Computed values

Within GGA-PBEsol, Fe9CoPtPd (No. 6) (+0.8% uniaxial strain parallel to [001]) is found to have a lattice parameter a of 5.001 angstrom, a b of 4.006 angstrom, a c-axis lattice parameter of 7.201 angstrom, a crystal density of 9.946 g/cm3, a ⟨dNN⟩ of 2.458 angstrom and a shortest center-to-vertex distance in the Pd coordination polyhedron of 2.469 angstrom. Within PET-OMat-S (machine-learned potential), TlGaSTe (No. 6) (remark: doubtful: it relaxed to a cell whose proportions differ from the given one's by over 8%; without LO-TO splitting) is found to have a maximum zone-center phonon frequency (no LO-TO splitting) of 303 cm^-1. Na2CoFeF6 (No. 12) was studied in r²SCAN, where its magnetic moment equals 0.7 Bohr magnetons per atom. RhIrAl2 (P4/mmm) was studied in GGA-PBE, where its crystal density equals 10.64 g/cm3, its ⟨dNN⟩ equals 2.606 angstrom, its lattice parameter a equals 4.265 angstrom, its c-axis lattice parameter equals 2.996 angstrom and its ⟨dNN⟩ (Ir site, 8-fold coordination) equals 2.606 angstrom. AuCo2Sn (No. 187) (ferromagnetic configuration) was studied in LAK, where its density of states N(E) averaged over approximately EF ± 0.4 eV equals 0.538 states/eV per atom, its spin polarization near the Fermi level equals -39.36 % and its maximum atom-resolved spin moment equals 1.619 μ_B. Sr3MnVO6 (No. 167) was studied in r²SCAN, where its magnetic moment equals 0.4 Bohr magnetons per atom. CoCu3Al8 (C2) (+1% biaxial strain in the (001) plane) was studied in GGA-PBEsol, where its longest Al bond length in the first coordination shell equals 3.197 angstrom and its (001) out-of-plane strain equals -1.200 %. D019 Ti3Ga (No. 194) was studied in PET-OMAD-S (machine-learned potential), where its atomic volume equals 16 Å³ per atom. Measurements on Ti3Ga (P63/mmc) find a volume of 16.54 Å³/atom (diffraction). Within GGA-PBEsol, CaZn3O4 (No. 38) (ε_biax = -2% in the (010) plane) is found to have a mh* (harmonic average over directions) of 0.754 m_e, an energy relative to the unstrained structure of 6.559 meV atom⁻¹ and a mean biaxial stress (tension positive) of -3.802 GPa. LiLaSn2O6 (No. 225) was studied in GGA-PBE, where its atomic volume equals 13 Å³ per atom. NbWCo4 (F-43m) was studied in AM05 (remark: doubtful), where its maximum atom-resolved spin moment equals 0.001 μ_B. Within GGA-PBEsol, GaAl2Sb3 (No. 156) is found to have a lattice parameter a of 4.349 angstrom, a c-axis lattice parameter of 10.65 angstrom, a crystal density of 4.652 g/cm3 and a ⟨dNN⟩ of 2.659 angstrom.